tetragonal FeBe3 (P4/mmm) was studied in HSE (remark: not the ground state; doubtful: it relaxed to a cell whose proportions differ from the given one's by over 8%), where its formation energy per atom equals 0.0 eV/atom.

monoclinic Zr3TiSe2Te6 (P2/m) (-1% biaxial strain in the (001) plane) was studied in HSE06+D3(BJ), where its DOS near E_F (about ±0.4 eV) equals 0.229 states/eV per atom, its E(ε) − E(0) equals 1.610 meV per atom and its direction-averaged in-plane stress σ_ip (positive for tension) equals -1.051 GPa.

Within WC, monoclinic La5Ta2O12 (C2/m) (remark: doubtful: it includes the strain energy of another functional's geometry) is found to have a formation energy per atom of -3.4 eV/atom.

Within evGW0@r2SCAN, trigonal Zr2SnS2Se4 (P3m1) is found to have a computed energy band gap of 1.2 eV.

rhombohedral gallium(II) sulfide (R-3m) was studied in r2SCAN+D3(BJ), where its computed smallest valence-to-conduction band gap at the same k-point equals 2.104 eV. Measurements on GaS (3-layer polytype, R-3m) find a band gap of 2.55 eV (film, room-temperature photoluminescence).

trigonal SrAg2Se2 (P-3m1) was studied in r2SCAN+D4, where its effective mass of electrons equals 0.14 m_0.

Within PET-MAD-S 1.6 (machine-learned potential), tetragonal PtPd2Au (P4/mmm) is found to have a VRH shear modulus G of 43.53 GPa, a Young's modulus (Voigt–Reuss–Hill average) of 120.9 GPa, a single-crystal elastic constant C11 of 218.5 GPa, a single-crystal elastic constant C12 of 160.6 GPa, a single-crystal elastic constant C13 of 162.2 GPa and a single-crystal elastic constant C33 of 222.7 GPa.

monoclinic Fe6Ir2RhAu3 (C2/m) was studied in r²SCAN, where its ρ_calc equals 13.84 g/cm3, its ⟨d_NN⟩ equals 2.626 Å, its lattice parameter along the a axis equals 9.212 Å, its b equals 5.537 Å, its lattice parameter c equals 6.658 Å and its conventional unit-cell parameter β equals 93.02 deg.

orthorhombic LiInMn2Sn2 (Imma) was studied in GGA-PBEsol (remark: doubtful: two programs disagree under PBEsol), where its DOS near E_F (about ±0.4 eV) equals 0.606 states/eV per atom.

tetragonal HfZr2TiO8 (P-42m) (-1% biaxial strain in the (100) plane) was studied in GW (G0W0@r2SCAN), where its computed energy band gap equals 5.4 eV.

Within HSE12s, VRuGe (P-6m2) (on the lattice of NbRuGe) is found to have a computed energy band gap of 0.0 eV.

Within PET-OMAD-S (machine-learned potential), orthorhombic InGa2Al2As5 (Imm2) is found to have an average volume per atom of 24 Å³ per atom.